lanthanum yttrium oxide (P3m1); optB88-vdW; V/N 15.2 A^3/atom
MoSe4W (P-6m2); PBE+D3(BJ); V/N 19.8 A^3/atom
FeNa3O3 (P21/c); PBE+U; V/N 14.1 A^3/atom; vs lab value: volume = 13.73 Å³/atom (diffraction)
Se4SnW (P2/m); vdW-DF; V/N 27.6 A^3/atom
MoP5V4 (R-3m), at 8 GPa; r²SCAN; V/N 13.5 A^3/atom
GeNb2Si7Ti6 (Pmmm), at 2 GPa; r²SCAN; V/N 14.8 A^3/atom
Mo2TaTi (Imm2), +1% biaxial strain in the (100) plane; SevenNet-0 (machine-learned potential); V/N 16.6 A^3/atom
cadmium metastannate (R32); PBE+D3; V/N 13.5 A^3/atom
Pb2HfTiO6 (P4mm), +2% biaxial strain in the (001) plane; PBEsol; V/N 13.5 A^3/atom
lithium antimonide (P4/mmm); MACE-MPA-0 (machine-learned potential); V/N 18.7 A^3/atom; vs lab value: Li3Sb (Fm-3m): volume = 17.75 Å³/atom (diffraction)
Cs2AgCrCl6 (P-3m1); PBE; V/N 31.3 A^3/atom
Ge2N2O (Cmc21); PBEsol; V/N 14.0 A^3/atom; vs lab value: volume = 13.68 Å³/atom (diffraction)